Calculated properties

crystal & symmetry & case & expt. & theory & remark & result \\
\hline
intermetallic Mn3Fe7Ni2Pd2 & P4mm & - & - & DFT-r2SCAN & - & calculated bandgap 0.00 eV \\
strontium chromium nickel fluoride SrCr2NiF8 & Cmmm & - & - & DFT-PBEsol & - & V/N 13.6 Å3/atom \\
Pb3Zn2S2Te3 & Imm2 & - & - & DFT-HSE06 & - & calculated bandgap 0.58 eV \\
Ta2CrGe3C6 & P3m1 & - & - & PBEsol+SOC & - & net magnetization 0.16 Bohr magnetons per atom \\
Sn4SSe2Te & P4/mmm & - & - & MACE-MPA-0 (machine-learned potential) & - & elastic tensor component C44 5.59 GPa; ν_VRH 0.342; longitudinal wave speed c_L in a polycrystal 3.434 km/s; transverse acoustic velocity v_T in polycrystalline form 1.682 km/s; θ_D^el 184.4 K \\
ordered LaP0.8Sb0.2 & C2/m & +0.5% biaxial strain in the (001) plane & - & DFT-PBEsol & doubtful: the average over energy may be far from the value at the Fermi level itself, and can even change the other way & near-Fermi-level density of states (DOS, window half-width ≈ 0.2 eV) 0.166 states/eV per atom \\
HgMg2SeTe2 & C222 & - & - & DFT-r2SCAN & - & density 5.683 g/cm³; mean NN distance 2.751 angstrom; a 4.475 angstrom; length of lattice vector b 7.441 angstrom; unit cell dimension c 10.24 angstrom; average nearest-neighbor distance at the 4-coordinate Mg site 2.746 angstrom \\
ordered Mo0.5W0.5Pt2 & C2/m & +1.6% biaxial strain in the (100) plane, other dimensions held & - & DFT-r2SCAN & - & near-Fermi-level density of states (DOS, window half-width ≈ 0.2 eV) 0.569 states/eV per atom; total energy per atom referenced to zero strain 16.65 meV atom⁻¹; mean in-plane normal stress in the tension-positive convention 10.52 GPa \\
ilmenite-type MgGeO3 & - & +0.5% uniaxial strain along [0001] & - & DFT-r2SCAN & - & electron band mass 0.36 m_e \\
intermetallic Ti3Cu5 & Cmmm & on the lattice of Ti3Co5 & - & BEEF-vdW & - & near-Fermi-level density of states (DOS, window half-width ≈ 0.2 eV) 0.985 states/eV per atom \\
Cu2SO3 & P21/c & +1.6% biaxial strain in the (010) plane & - & DFT-PBEsol & - & V/N 11.4 Å3/atom \\
intermetallic Mo2Co5Rh & Amm2 & - & - & optB86b-vdW & - & calculated bandgap 0.00 eV \\
ZnAl2S2TeSe & P1 & - & - & SevenNet-l3i5 (machine-learned potential) & without LO-TO splitting & highest phonon wavenumber at q = 0 (without LO–TO splitting) 404 cm⁻¹ \\
cadmium mercury zinc sulfide Cd2HgZnS4 & Cm & - & - & GLLB-SC & - & hole effective mass (harmonic mean over directions) 0.351 m_e \\
CaTiCl6 & R-3 & - & - & DFT-HSE06 & - & calculated smallest valence-to-conduction band gap at the same k-point 3.384 eV; median optical excitation energy 7.848 eV \\
Rh2Pt2Ni3Al7 & P4/mmm & - & - & MS-PBEl & - & ΔE_f -0.93 eV/atom \\
intermetallic Pt5Ni & P4/mmm & spins ferromagnetic & - & DFT-HSE06 & - & near-Fermi-level density of states (DOS, window half-width ≈ 0.4 eV) 0.565 states/eV per atom; DOS spin polarization near E_F -40.85 %; maximum local spin moment 1.271 μ_B \\
zinc blende CuCl & F-43m & - & volume 19.90 Å³/atom (diffraction) & PET-MAD-S 1.6 (machine-learned potential) & - & V/N 19.1 Å3/atom \\
Mg2CdZn2S5 & I-4m2 & - & - & WC & - & bulk modulus B 71 GPa \\
Sr2ZrO2S2 & I4/mmm & - & - & DFT-PBEsol & - & 193 nm refractive index 2.361; extinction coefficient at 193 nm 1.844; direction-averaged n(0) 2.370; refractive index difference n_e − n_o 0.105 \\
Ru5Ir2Si2Ge2 & P3m1 & - & - & DFT-r2SCAN & - & near-Fermi-level density of states (DOS, window half-width ≈ 0.4 eV) 0.684 states/eV per atom; DOS spin polarization near E_F -11.26 %; maximum local spin moment 1.267 μ_B \\
intermetallic ZrAl6 & C2/m & - & - & DFT-PBEsol & - & average nearest-neighbor distance at the 12-coordinate Zr site 2.918 angstrom \\
calcium copper arsenide CaCuAs & P-62m & - & - & DFT (LDA) & doubtful: it includes the strain energy of another functional's geometry & ΔE relative to P63/mmc 72.43 meV atom⁻¹ \\
strontium lead telluride SrPb2Te3 & P-3m1 & - & - & DFT-PBEsol & - & hole effective mass (harmonic mean over directions) 0.231 m_e \\